Calculated properties

Sb2SeTe2 in C2/m, +0.5% biaxial strain in the (001) plane / PBEsol / V/N: 29.9 Å³ per atom; vs observed: unstrained Sb2SeTe2 (R-3m): volume = 30.32 Å³/atom (302 K, diffraction)
cubic Rb2SiF6, +0.5% strain applied along the [001] axis / r²SCAN / lowest optical phonon frequency at Γ (imaginary shown as negative): 82.06 cm-1 / orientationally averaged electronic relative permittivity ε_r,∞: 1.884 / static refractive index n(0) averaged over directions: 1.373 / refractive index difference n_e − n_o: 0.000; vs observed: unstrained Rb2SiF6 (Fm-3m): refractive index = 1.3534 (at 589 nm)
tetragonal Ga2PSb in P-4m2, biaxially strained by +1% in the (001) plane / PBEsol / a-axis lattice constant: 4.117 Å / cell parameter along the c axis: 5.741 Å / mass density: 4.987 g/cm^3 / avg. NN distance r_NN: 2.469 Å / minimum distance from Sb to its nearest neighbors: 2.600 Å / longest Sb bond length in the first coordination shell: 2.600 Å
rhombohedral NiFe3Li3O8 in R-3m / PBEsol / magnetic moment: 0.20 μB per atom
tetragonal SnInAg6 in P4/mmm / PET-OMat-S (machine-learned potential) / lowest optical phonon frequency at Γ (imaginary shown as negative): 56.96 cm-1
hexagonal AlYO3 / r2SCAN+rVV10 / hole eff. mass (directional harmonic avg.): 1.210 m_e
beta-AlCo / rSCAN / density of states within about 0.2 eV of the Fermi energy: 0.383 states/eV per atom / mean magnitude of the group velocity on the Fermi surface: 3.458 10⁵ m/s / electron spin polarization in an energy window around E_F: 56.31 % / largest on-site spin moment: 0.150 μB
L12 Cu3Pd in Pm-3m, (111) biaxial strain, ε_∥ = +2%, ε_⊥ = 0 / MEAM (force field) / strain-induced change in total energy: 10.27 meV atom⁻¹ / avg. in-plane stress (+ = tension): 6.426 GPa